Nb3WSe7Te in No. 156 by PBE+D3(BJ) -> atomic volume 21 Å³ per atom
marcasite-type FeSe2, +3% [001] uniaxial strain by DFT (PBEsol) (remark: doubtful) -> atomic volume 16 Å³ per atom; vs experimental value: unstrained FeSe2 (Pnnm): volume 16.48 Å³/atom (50 K, diffraction)
Ge2NPO in Cc, +1.2% biaxial strain in the (001) plane by DFT (PBEsol) -> atomic volume 17 Å³ per atom
ScCaRbN2 in No. 115 by DFT (PBE) -> atomic volume 24 Å³ per atom
GeSi4C4Sn in P3m1, -1.6% biaxial strain in the (11-20) plane by DFT (PBE) -> atomic volume 13 Å³ per atom
NdS in Fm-3m, -1% biaxial strain in the (001) plane by DFT (PBE) -> atomic volume 24 Å³ per atom; vs experimental value: unstrained NdS (Fm-3m): volume 23.33 Å³/atom (diffraction)
In2Ag in No. 139, under 2 GPa by SevenNet-0 (machine-learned potential) -> atomic volume 22 Å³ per atom; vs experimental value: In2Ag (I4/mcm) at ambient pressure: volume 22.17 Å³/atom (diffraction)
ordered Hg0.5Zn0.5 in No. 187 by PET-OMAD-S (machine-learned potential) -> atomic volume 19 Å³ per atom
ordered Hf0.25Zr0.75Si in No. 6 by DFT (PBEsol) -> atomic volume 17 Å³ per atom
Ga2PAs in P3m1 by DFT (PBEsol) -> atomic volume 21 Å³ per atom
ordered Hf0.2Ti0.8N in No. 87 by GFN1-xTB (tight binding) -> atomic volume 9 Å³ per atom
Ti5S8 in C2/m by r2SCAN meta-GGA -> atomic volume 18 Å³ per atom
AlS in No. 140, under 2 GPa by MACE-MPA-0 (machine-learned potential) -> atomic volume 20 Å³ per atom
NiAs-type NbS, biaxially strained by +3% in the (0001) plane by MS2 -> atomic volume 16 Å³ per atom; vs experimental value: unstrained NbS (P63/mmc): volume 15.42 Å³/atom (diffraction)
RhO2 in No. 136 by DFT-LDA -> atomic volume 10 Å³ per atom
InSe in No. 216 by DFT-LDA -> atomic volume 33 Å³ per atom
NbLi4KO5 in No. 2 by DFT (PBEsol) -> atomic volume 11 Å³ per atom
ordered MnSe0.5Te0.5 in No. 10 by DFT (PBE) -> atomic volume 22 Å³ per atom
Ni2Si in No. 225 by MACE-MPA-0 (machine-learned potential) -> atomic volume 13 Å³ per atom; vs experimental value: Ni2Si (P63/mmc): volume 10.51 Å³/atom (diffraction)
Ruddlesden-Popper ZrSr2O4 in No. 139 by DFT (PBEsol) -> atomic volume 15 Å³ per atom
laffittite (HgAgAsS3) by MACE-MPA-0 (machine-learned potential) -> atomic volume 24 Å³ per atom; vs experimental value: volume 21.86 Å³/atom (diffraction)
AlCu2Ru in No. 225 by PET-OMat-S (machine-learned potential) -> atomic volume 13 Å³ per atom
L10 FePd by DFT (PBEsol) -> atomic volume 13 Å³ per atom
Ag3Cu3Sn2 in Pm, +2% uniaxial strain along [001] by DFT (PBE) -> atomic volume 17 Å³ per atom
MoN in No. 194 by DFT-LDA -> atomic volume 10 Å³ per atom; vs experimental value: MoN (P63mc): volume 10.01 Å³/atom (diffraction)
Sn3S4Se2 in No. 164 by rVV10 -> atomic volume 25 Å³ per atom
ordered SnS1.25Se0.75 in No. 156, biaxially strained by -4.5% in the (0001) plane by DFT-LDA -> atomic volume 22 Å³ per atom
marcasite-type RuP2 in Pnnm, +3% uniaxial strain along [100] by DFT-LDA -> atomic volume 14 Å³ per atom; vs experimental value: unstrained RuP2 (Pnnm): volume 14.42 Å³/atom (diffraction)
MnO in R-3m, -1% biaxial strain in the (0001) plane by DFT (PBE) -> atomic volume 11 Å³ per atom; vs experimental value: unstrained MnO (Fm-3m): volume 10.99 Å³/atom (diffraction)
ordered Zr0.5Ti0.5N in No. 123 by DFT-LDA -> atomic volume 10 Å³ per atom
CoPdSi4 in P4/mmm by PET-OMat-S (machine-learned potential) -> atomic volume 14 Å³ per atom
L21 InCu2Y by SevenNet-0 (machine-learned potential) -> atomic volume 18 Å³ per atom; vs experimental value: volume 17.98 Å³/atom (diffraction)